Calculated properties

tetragonal GeBiSbTe4 (I-4m2) by PET-OMat-S (machine-learned potential) => min. optical phonon freq. at Γ (imag. as negative) -108.6 cm⁻¹
rhombohedral GeSb2S4 (R3m), at 3 GPa by r2SCAN+rVV10 => min. optical phonon freq. at Γ (imag. as negative) 52.81 cm⁻¹
monoclinic ZnV2O6 (C2), +0.8% biaxial strain in the (001) plane by DFT-PBE (remark: doubtful: this method may have relaxed the cell to another structure than the given one) => longest Zn bond length in the first coordination shell 1.962 Å, strain component in the direction normal to (001) -0.539 %
hexagonal ordered Sn0.5Si0.5C (P63mc), on the lattice of PbSiC2 by DFT-r2SCAN => theoretical minimum vertical band gap 2.226 eV
monoclinic La2TaNbO8 (P2) by DFT-PBEsol => shortest center-to-vertex distance in the Nb coordination polyhedron 1.855 Å, longest Nb bond length in the first coordination shell 2.229 Å
orthorhombic In3GaN3Sb (Pmm2) by DFT-PBEsol => density ρ 6.856 g/cm³, average nearest-neighbor distance 2.185 Å, unit-cell parameter a 3.431 Å, cell parameter along the b axis 8.079 Å, lattice parameter c 5.050 Å, mean N-site bond distance (CN = 4) 2.148 Å
tetragonal Ni2Au3Al3 (P4mm) by DFT-PBEsol => electronic DOS in a window of about ±0.2 eV centered on the Fermi energy 0.376 states/eV per atom
rhombohedral Na2NiO6 (R-3) by DFT-PBE => heat of formation -0.65 eV/atom
bcc Fe (Im-3m) by DFT (LDA) => electronic DOS in a window of about ±0.2 eV centered on the Fermi energy 1.026 states/eV per atom, mean Fermi speed 4.121 10⁵ m/s, spin polarisation in the vicinity of the Fermi level 37.14 %, max. atomic spin moment ms 2.024 μ_B; vs lab value: ordered moment 2.18 μB (for Fe, spin moment, 3d plus 4s, neutron diffraction)
monoclinic Zn6GaAl3O12 (Cm), +1% biaxial strain in the (001) plane by DFT-PBEsol => directionally averaged hole effective mass (harmonic mean) 1.243 m_e, strain energy 1.370 meV/atom, mean in-plane normal stress in the tension-positive convention 2.286 GPa
ZrTiTe4, sheet, +1.5% biaxial strain in its plane by WC => electronic DOS in a window of about ±0.2 eV centered on the Fermi energy 0.378 states/eV per atom
hexagonal Mn4InAlC2 (P-6m2) by PET-OMat-S (machine-learned potential) => arithmetic mean of the Voigt and Reuss shear moduli 85.07 GPa, Hill-averaged Young's modulus 215.6 GPa, C11 274.3 GPa, C12 97.28 GPa, C13 95.90 GPa, C33 263.1 GPa
CuInP2Se6, 2D sheet by DFT-PBEsol (remark: doubtful) => directionally averaged hole effective mass (harmonic mean) 0.483 m_e
HfPbPBr, sheet by DFT (LDA) => electron work function 4.30 eV
rhombohedral ZrTi2MoN4 (R3m), at 3 GPa by revPBE => electronic DOS in a window of about ±0.2 eV centered on the Fermi energy 0.458 states/eV per atom
4H-Si, +3% biaxial strain in the (11-20) plane by DFT-PBEsol => average volume per atom 21.0 A^3/atom; vs lab value: unstrained Si (Fd-3m): volume 20.02 Å³/atom (diffraction)
tetragonal BaInSb (I41md), on the lattice of BaInAs by DFT-PBEsol => electronic DOS in a window of about ±0.2 eV centered on the Fermi energy 0.323 states/eV per atom
CoFe (Cmmm), at 8 GPa by MS2 => electronic DOS in a window of about ±0.2 eV centered on the Fermi energy 0.529 states/eV per atom, mean Fermi speed 5.370 10⁵ m/s, spin polarisation in the vicinity of the Fermi level -42.47 %, max. atomic spin moment ms 2.582 μ_B; vs lab value: CoFe (Pm-3m) at ambient pressure: ordered moment 2.8 μB (for Fe, ordered alloy, approximate, neutron diffraction and magnetization)
TiVO4 (Cmmm), -2.4% biaxial strain in the (100) plane by DFT (LDA) => electronic DOS in a window of about ±0.2 eV centered on the Fermi energy 0.450 states/eV per atom, spin polarisation in the vicinity of the Fermi level 86.93 %, max. atomic spin moment ms 0.956 μ_B
Cd7ZnSe8 (P3m1), +3.6% shear strain between [11-20] and [0001] by Stillinger-Weber (force field) => strain energy 2.981 meV/atom, shear stress τ 0.989 GPa
HfSnS4 (Cm) by DFT-PBEsol => average volume per atom 25.2 A^3/atom
rhombohedral ordered Sc0.5Ga0.5N (R-3m) by DFT-PBEsol => average volume per atom 10.3 A^3/atom
SrHfI2 (P-3m1) by DFT-PBEsol => average volume per atom 27.9 A^3/atom
SnWO5 (I4mm) by revPBE => average volume per atom 19.7 A^3/atom
monoclinic Fe2CoCu (P2/m), +1.2% biaxial strain in the (001) plane by LDA (VWN) => electronic DOS in a window of about ±0.2 eV centered on the Fermi energy 0.965 states/eV per atom, mean Fermi speed 2.683 10⁵ m/s, spin polarisation in the vicinity of the Fermi level -55.26 %, max. atomic spin moment ms 2.512 μ_B
NiAs-type CrTe, +2% biaxial strain in the (0001) plane by WC (remark: not the ground state) => electronic DOS in a window of about ±0.2 eV centered on the Fermi energy 1.248 states/eV per atom, mean Fermi speed 2.939 10⁵ m/s, max. atomic spin moment ms 3.141 μ_B; vs lab value: unstrained CrTe (NiAs type, P63/mmc): ordered moment 2.45 μB (for Cr)
hexagonal MoZrSe4 (P-6m2), +1% biaxial strain in the (0001) plane by GFN1-xTB (tight binding) (remark: doubtful: it relaxed to a cell whose proportions differ from the given one's by over 8%) => strain energy 2.031 meV/atom, mean in-plane normal stress in the tension-positive convention 1.472 GPa
trigonal AuSbSn2 (P-3m1) by PET-OMat-S (machine-learned potential) => min. optical phonon freq. at Γ (imag. as negative) 42.79 cm⁻¹
tetragonal VMoC2 (P4/mmm), +2.25% biaxial strain in the (110) plane by DFT-PBE => strain component in the direction normal to (110) -0.983 %
rhombohedral PdCoGe4 (R-3m), at 10 GPa by DFT-PBEsol => average volume per atom 15.1 A^3/atom
Ca3Hg2 (P4/mbm), +0.75% biaxial strain in the (110) plane by DFT-r2SCAN => electronic DOS in a window of about ±0.2 eV centered on the Fermi energy 0.757 states/eV per atom
monoclinic Ba2Ni5Ge4 (C2/m), -0.8% biaxial strain in the (010) plane by PET-OMat-S (machine-learned potential) => strain energy 1.094 meV/atom, mean in-plane normal stress in the tension-positive convention -1.157 GPa